Calculated properties

Cd4I3P2 in Pbca, no. 61; optB86b-vdW; ΔEf -0.34 eV/atom
A15 AlMo3; HSE06+D3; ΔEf -0.27 eV/atom
CuAl2O4 in Fd-3m; LAK; ΔEf -2.54 eV/atom [measured: formation enthalpy -1823 kJ/mol, or -2.6984 eV/atom (298 K)]
L12 FeNi3 in Pm-3m, no. 221; B3LYP; ΔEf -0.20 eV/atom
inverse spinel CoGa2O4 in Imma, no. 74; r²SCAN+D4; ΔEf -1.87 eV/atom
Sn3Zr5 in P63/mcm, no. 193; BLYP; ΔEf -0.39 eV/atom [measured: formation enthalpy -570 kJ/mol]
CsCuS6 in P-1, no. 2; MS2; ΔEf -0.34 eV/atom
galena (PbS) in Fm-3m; r²SCANh; ΔEf -0.66 eV/atom [measured: formation enthalpy -24 kcal/mol (galena, 298 K)]
Ca2AlNbO6 in P21/c; r²SCANh; ΔEf -3.30 eV/atom
alpha-Bi2O5Se; r²SCAN0; ΔEf -1.13 eV/atom [measured: formation enthalpy -959.49 kJ/mol (298.15 K, determinations scatter widely, none recommended, calorimetry)]
Be3Mn4O12SSi3 in P-43n, no. 218; revPBE; ΔEf -2.15 eV/atom
pyrite-type RuS2 in Pa-3; r²SCAN+rVV10; ΔEf -0.74 eV/atom [measured: formation enthalpy -206 kJ/mol, or -0.711 eV per atom]
Ba2InTe5Y in Cmc21, no. 36; BEEF-vdW; ΔEf -1.35 eV/atom
GeS3Sn in P21/c, no. 14; revPBE (remark: it relaxed far from the starting structure); ΔEf -0.38 eV/atom
MgO5Te2 in Pbcn, no. 60; DFT (LDA); ΔEf -1.77 eV/atom
brucite H2MgO2 in P-3m1, no. 164; DFT (LDA); ΔEf -2.02 eV/atom [measured: formation enthalpy -924.2 kJ/mol, or -1.916 eV/atom (298 K, crystalline)]
Br2Zn in I41/acd, no. 142; r²SCAN+D4; ΔEf -1.03 eV/atom [measured: formation enthalpy -328.7 kJ/mol (298 K)]
Cs3Cu2I5 in Pnma, no. 62; optB86b-vdW; ΔEf -1.04 eV/atom
B2 PdSc; rev-vdW-DF2; ΔEf -0.92 eV/atom [measured: formation enthalpy -179 kJ/mol]
B2CaO8Si2 in Pnma, no. 62; revPBE+D3; ΔEf -2.71 eV/atom
CCr2Ge MAX phase; optB86b-vdW; ΔEf -0.13 eV/atom
hexagonal perovskite Ba5Nb4O15; r²SCANh; ΔEf -3.22 eV/atom
phenakite-type Li2MoO4; vdW-DF2; ΔEf -2.54 eV/atom [measured: formation enthalpy -1521 kJ/mol (hexagonal)]
MgNi3C in Pm-3m; r²SCAN+D3; ΔEf -0.12 eV/atom